Calculated properties

At the DFT-PBE level, zinc-blende CuCl (F-43m) shows a calculated band gap of 0.66 eV. In the lab, it shows a band gap of 3.4 eV.

According to WC, LiBaPdH3 (P63/mmc) has a calculated band gap of 1.23 eV.

At the HSE06@PBE level, Zn2SSe (Pmc21) shows a calculated band gap of 2.83 eV.

According to DFT-PBEsol, the (010) surface of Hg5SeTe4 (Cm) (4.6 Å film) has a calculated band gap of 1.24 eV.

At the DFT-PBEsol level, InGa3Sb4 (P-43m) shows a calculated band gap of 0.00 eV. When Ga0.75In0.25Sb (alloy, F-43m) is measured, the band gap is 0.5 eV (polycrystal, 300 K, electrical and optical).

At the DFT-PBEsol level, YIn3O6 (Pm) shows a calculated band gap of 1.41 eV.

According to DFT-PBEsol, a sheet of 2H-MoTe2 (1L) has a calculated band gap of 1.12 eV. In experiments on MoTe2 (P63/mmc), the optical gap is 1.1 eV (nanostructure, 1 layer, absorption spectrum).

According to DFT-r2SCAN, WSO6 (R-3) has a calculated band gap of 1.98 eV.